First-principles data

r²SCAN predicts that hexagonal Ag₂Zn [P6̄2m] has an average volume per atom of 16.1 Å3/atom.

r2SCAN+rVV10 predicts that MgHTe [C2/m] has an average volume per atom of 25.7 Å3/atom.

r²SCAN predicts that cubic lead (Pb) [Fm3̄m] has an average volume per atom of 31.2 Å3/atom. As measured, it has a volume of 30.33 Å³/atom (diffraction).

r2SCAN+rVV10 predicts that monoclinic Rb₃Sc₂Te₆Y [C2/m] has an average volume per atom of 34.7 Å3/atom.

r2SCAN+rVV10 predicts that monoclinic K₂PaS₆Sc₂ [C2/m] has an average volume per atom of 26.0 Å3/atom.

r²SCAN predicts that tetragonal CoFe₂Pt [P4/mmm] has an average volume per atom of 12.7 Å3/atom.

r2SCAN+rVV10 gives tetragonal Ag₂AuS₂ [I4/mmm] an average volume per atom of 20.2 Å3/atom.

r²SCAN predicts that tetragonal Ga₂Rh₅SbY₂ [P4/mbm] has an average volume per atom of 17.1 Å3/atom.

r2SCAN+U gives Rb3NpGe2O8 [C2/m] an average volume per atom of 17.4 Å3/atom.

r²SCAN predicts that Ba2CaGa3Sn4 [P-4m2] has an average volume per atom of 29.4 Å3/atom.

r²SCAN predicts that ScMoGe [Pnma] has an average volume per atom of 17.5 Å3/atom.

r²SCAN predicts that tetragonal AgGd₃Rh₂ [P4/mmm] has an average volume per atom of 21.8 Å3/atom.

r²SCAN gives trigonal Be₈Re₃Ta [P3m1] an average volume per atom of 10.1 Å3/atom.

r2SCAN+rVV10 gives rhombohedral GaC₃NH₁₂ [R3m] an average volume per atom of 9.1 Å3/atom. As measured, it has a volume of 9.78 Å³/atom (150 K, diffraction).

r²SCAN gives monoclinic O₄RhSb [P2₁/c] an average volume per atom of 11.2 Å3/atom.

r2SCAN+rVV10 gives orthorhombic lead(IV) sulfide (PbS₂) [Pnnm] an average volume per atom of 27.5 Å3/atom.

r²SCAN gives Y6Mg23As [Fm-3m] an average volume per atom of 24.3 Å3/atom.

r²SCAN predicts that SrYAgS3 [P21/m] has an average volume per atom of 23.8 Å3/atom.

r²SCAN gives tetragonal In₂MgRh₃ [P4/mmm] an average volume per atom of 15.9 Å3/atom.

r2SCAN+U predicts that Li2Mg2MnFe(PO4)4 [P1] has an average volume per atom of 10.8 Å3/atom.

r2SCAN+U gives Li2CoFeO4 [C2/c] an average volume per atom of 9.0 Å3/atom.

r2SCAN+rVV10 predicts that monoclinic Cl₈KNpRb₂ [P2/m] has an average volume per atom of 32.9 Å3/atom.

r²SCAN gives monoclinic Ba₂O₆OsTl [C2/m] an average volume per atom of 16.8 Å3/atom.

r²SCAN predicts that triclinic Al₁₃Mo₂ [P1̄] has an average volume per atom of 15.9 Å3/atom.